Simulation summary

With PBE, we obtain for the (10-10) surface plane of AlNbHfC [P-3m1] (8.3 Å film) an electron work function of 3.97 eV.

With PBEsol, we obtain for the (001) surface of C49 TiSi2 [Cmcm] (8.9 Å film) an electron work function of 4.55 eV. In the lab, TiSi2 (Fddd) shows a work function of 4 eV.

With vdW-DF-C09, we obtain for the (100) surface plane of MnP-type nickel monosilicide (10.4 Å film) an electron work function of 4.80 eV. When NiSi (Pnma) is measured, the work function is 4.84 eV (approximate value).

With PBE, we obtain for the (11-20) surface plane of CuRu3 [P-6m2] (6.8 Å film) an electron work function of 4.44 eV.

Calculations on the (100) surface plane of RuMoGe2 [P2_1] (9.8 Å film) with r2SCAN yield an electron work function of 4.60 eV.

Calculations on the (100) surface plane of white tin (tin) (11.7 Å film) with LDA yield an electron work function of 4.37 eV. In experiments on it, the work function is 4.4 eV ((100) face).

Calculations on a nanosheet of CdI2-type cobalt dioxide (2 layers) with LDA yield an electron work function of 8.02 eV.

Calculations on the (0001) surface plane of hcp scandium (10.2 Å film) with PBEsol yield an electron work function of 3.55 eV. As measured, Sc (P63/mmc) has a work function of 3.5 eV.

Calculations on a (100) slab of indium bismuthide (InBi) (about 7 Å thick) with optB88-vdW yield an electron work function of 4.24 eV.

With r²SCAN+SOC, we obtain for the (010) surface plane of PtZrGe2 [Pmn2_1] (12.4 Å film) an electron work function of 3.78 eV.

Calculations on the (110) surface plane of rock-salt hafnium mononitride (11.3 Å film) with LDA yield an electron work function of 3.25 eV. As measured, HfN (Fm-3m) has a work function of 3.7 eV.

With LDA, we obtain for the (0001) surface plane of InMo3Te3 [P6_3/m] (11.4 Å film) an electron work function of 4.84 eV.

With PBEsol, we obtain for the (100) surface plane of PtCoGeSi [P2_1] (14.4 Å film) an electron work function of 4.74 eV.

With vdW-DF-cx, we obtain for a (111) slab of gold (Au) (about 12 Å thick) an electron work function of 5.34 eV.

With LDA, we obtain for a nanosheet of NiClI [R3m] (2 layers) (remark: doubtful) an electron work function of 5.74 eV.

With LDA, we obtain for the (001) surface of NiAl2 [Immm] (8.0 Å film) an electron work function of 4.03 eV.

With PBEsol, we obtain for the (110) surface plane of alpha-calcium (9.6 Å film) an electron work function of 2.87 eV. Measurements on Ca (fcc, Fm-3m) find a work function of 2.9 eV.

With PBEsol, we obtain for the (10-10) surface plane of MoTaN2 [P-3m1] (5.0 Å film) an electron work function of 4.67 eV.

With PBEsol, we obtain for a (11-20) slab of AgAu (about 7 Å thick, with Zn for the outermost Ag) an electron work function of 4.51 eV.

With revPBE+D3(BJ), we obtain for a nanosheet of ordered CuSe0.5Te0.5 [Pmm2] (1 layer) (remark: doubtful) an electron work function of 4.99 eV.

Calculations on the (010) surface of TiTaAl4 [Amm2] (7.7 Å film) with PBE yield an electron work function of 4.34 eV.

Calculations on the (001) surface plane of rock-salt zirconium mononitride (20.5 Å film) with optB86b-vdW yield an electron work function of 2.54 eV. As measured, ZrN (Fm-3m) has a work function of 3.9 eV.

Calculations on a nanosheet of 3R-tantalum(IV) sulfide (2 layers) with LDA yield an electron work function of 6.20 eV. Experimentally, TaS2 (P63/mmc) has a work function of 5.6 eV.

Calculations on an arsenic-on-tellurium substitution in a sheet of molybdenum ditelluride (MoTe2) (7.14% As) with HSE06 (remark: doubtful) yield an electron work function of 5.19 eV.

With r2SCAN, we obtain for the (100) surface of HfTiGeSi3 [C2] (8.6 Å film) an electron work function of 4.09 eV.

With PBEsol, we obtain for the (11-20) surface plane of NbTiC2 [R-3m] (6.2 Å film) an electron work function of 4.00 eV.

With vdW-DF, we obtain for the (100) surface of D022 VAl3 [I4/mmm] (9.4 Å film) an electron work function of 4.17 eV.

With PBE+D3(BJ), we obtain for a sheet of HfZrSe2Te2 [Pm] (1 layer) an electron work function of 4.76 eV.

Calculations on a neutral gallium vacancy (site 1 of 3) in a sheet of gallium(II) selenide (GaSe) (36-atom cell) with PBE (remark: doubtful) yield an electron work function of 5.38 eV.

With PBEsol, we obtain for the (100) surface plane of ordered Si1.5Ge0.5C [I-4m2] (8.1 Å film) an electron work function of 4.51 eV.

Calculations on the (110) surface of CrTiN2 [P4/mmm] (6.2 Å film) with PBEsol yield an electron work function of 3.51 eV.

Calculations on the (110) surface plane of ordered Mg0.5Hg0.5S [P4/mmm] (13.6 Å film) with r2SCAN yield an electron work function of 4.95 eV.